SCAN gives Zn substituting for Si in hexagonal yttrium disilicide (1-in-16 replacement) a mean density of states in a window of roughly ±0.4 eV centred on EF of 0.474 states/eV per atom. hybrid DFT (HSE06) gives the (010) surface plane of monoclinic Li1 Na1 Se2 Zn1 (space group C2/m, No. 12) (4.0 Å slab) a surface formation energy of 0.39 J m-2. PET-OMat-S (machine-learned potential) predicts that orthorhombic Ni1 Rh3 (space group Pmmm, No. 47) has a lowest q = 0 optical phonon frequency ν_opt (minus sign if imaginary) of 121.5 cm-1. DFT (PBEsol) gives the (11-20) surface of Cd2Zn3STe4 (space group R3m) (8.6 Å film) an EA of 3.77 eV. MACE-MPA-0 (machine-learned potential) predicts that monoclinic C1 La6 O5 (space group C2/m, No. 12) has a bulk modulus B of 121 GPa. HISS predicts that a sheet of Zr3TaSe8 (space group R-3m) (2 layers) has a work function Φ of 5.08 eV. DFT (PBEsol) predicts that the (110) surface plane of orthorhombic Pd3 Se1 (space group Cmcm, No. 63) (13.6 Å slab) has a mean density of states in a window of roughly ±0.2 eV centred on EF of 0.622 states/eV per atom. HSEsol gives BaLaTi2O6 (space group P4/mmm) a mean density of states in a window of roughly ±0.4 eV centred on EF of 0.211 states/eV per atom. In experiments on BaZrO3 (Pm-3m), the band gap is 5.02 eV (powder, diffuse reflectance). DSH predicts that cubic barium zirconate (space group Pm-3m, No. 221) has a theoretical largest gap near EF of 5.716 eV and a theoretical energy gap between occupied and unoccupied states of 5.716 eV. hybrid DFT (HSE06) predicts that the (11-20) surface plane of trigonal Pb1 Se2 Sn2 Te1 (space group P3m1, No. 156) (4.3 Å slab) has a surface formation energy of 0.13 J m-2. hybrid DFT (HSE06) gives the (311) surface plane of cubic Ge1 Mn3 (space group Pm-3m, No. 221) (5.4 Å slab) (remark: doubtful) a work function Φ of 3.94 eV. DFT (PBEsol) gives Ta2V4FeIr (space group Pm) a formation energy per atom of -0.29 eV atom⁻¹. EV93 predicts that a (110) slab of Cu1 Sr2 (approx. thickness 8 Å, Au instead of the outermost Cu) has a work function Φ of 2.26 eV. DFT (PBEsol) predicts that As substituting for Si (site 5 of 8) in GeSi8C (space group Imm2) (1 in 40) has a mean density of states in a window of roughly ±0.4 eV centred on EF of 0.144 states/eV per atom. r²SCAN+SOC gives a neutral vacant Si site in rhombohedral Co2 La2 Si1 (space group R-3m, No. 166) (supercell of 35 atoms) a mean density of states in a window of roughly ±0.4 eV centred on EF of 0.991 states/eV per atom. hybrid DFT (HSE06) predicts that the (010) surface of LaMoO4 (space group C2/c) (17.2 Å film) has an IP of 4.17 eV. DFT (r2SCAN) gives the (110) surface of Ti2Ag5 (space group I4/mmm) (4.1 Å film) a work function Φ of 4.10 eV. DFT (r2SCAN) gives Pd4Au4Bi (space group I4/mmm) a mean density of states in a window of roughly ±0.2 eV centred on EF of 0.357 states/eV per atom. DFT (PBEsol) gives a neutral Ti vacancy (site 1 of 2) in Ba3Ti4O9 (space group R-3m) (32-atom cell, from the pure elements) a defect formation enthalpy ΔHf of 2.22 eV. MS-PBEl predicts that the (100) surface of SrRhSn (space group P4/nmm) (11.2 Å film) has a work function Φ of 2.97 eV. PET-OMat-S (machine-learned potential) gives a neutral H interstitial in CdZn5S6 (space group R3) (24-atom cell, from the pure elements) a defect formation enthalpy ΔHf of 1.81 eV. DFT-LDA gives Sb substituting for Si in tau4-FeAl3Si2 (space group Pbcn, No. 60) (1-in-8 replacement) a mean density of states in a window of roughly ±0.4 eV centred on EF of 0.241 states/eV per atom. hybrid DFT (HSE06) predicts that MgHfAs (space group Fmmm) has a cell volume per atom of 20.2 Å3/atom. BEEF-vdW predicts that Zr substituting for Ti (next to 8 Ti) in Ti5Nb2Au (space group I4/mmm) (1 in 20) has a mean density of states in a window of roughly ±0.4 eV centred on EF of 1.571 states/eV per atom. PET-OMat-S (machine-learned potential) predicts that rhombohedral La2 P1 Te1 (space group R3m, No. 160) has a lowest q = 0 optical phonon frequency ν_opt (minus sign if imaginary) of 93.98 cm-1. DFT (PBEsol) predicts that a neutral vacant S site (site 3 of 4) in monoclinic Mg2 Pb5 S7 (space group C2/m, No. 12) (vs. pure elements, 42 atoms/cell) has a defect formation enthalpy ΔHf of 1.89 eV. HISS predicts that Ag2CuSn (space group P4/mmm) has a mean density of states in a window of roughly ±0.4 eV centred on EF of 0.250 states/eV per atom. DFT (PBEsol) predicts that a neutral vacant Mg site in trigonal Al2 Ca1 Mg1 Zn2 (space group P-3m1, No. 164) (vs. pure elements, 36 atoms/cell) has a defect formation enthalpy ΔHf of 1.12 eV. DFT (r2SCAN) predicts that Ag substituting for Ni in tetragonal Al5 Ni1 Ti1 (space group P4/mmm, No. 123) (1-in-4 replacement) has a lattice parameter a of 4.091 Å, a unit cell dimension c of 6.537 Å, a mean distance between the dopant and its 8 nearest neighbours of 2.549 Å and a volume change per atom of 2.763 %. DFT (r2SCAN) gives Sn2SiGe2 (space group C2/m) a cell volume per atom of 22.1 Å3/atom. DFT (PBEsol) gives tetragonal Ba1 Ca2 Mg1 (space group P4mm, No. 99) a cell volume per atom of 39.9 Å3/atom. PET-OMAD-S (machine-learned potential) gives a neutral vacant Ca site (next to 3 Au, 1 Ca and 12 Pd) in monoclinic Au1 Ca3 Pd8 (space group Cm, No. 8) (vs. pure elements, 36 atoms/cell) a defect formation enthalpy ΔHf of 4.12 eV.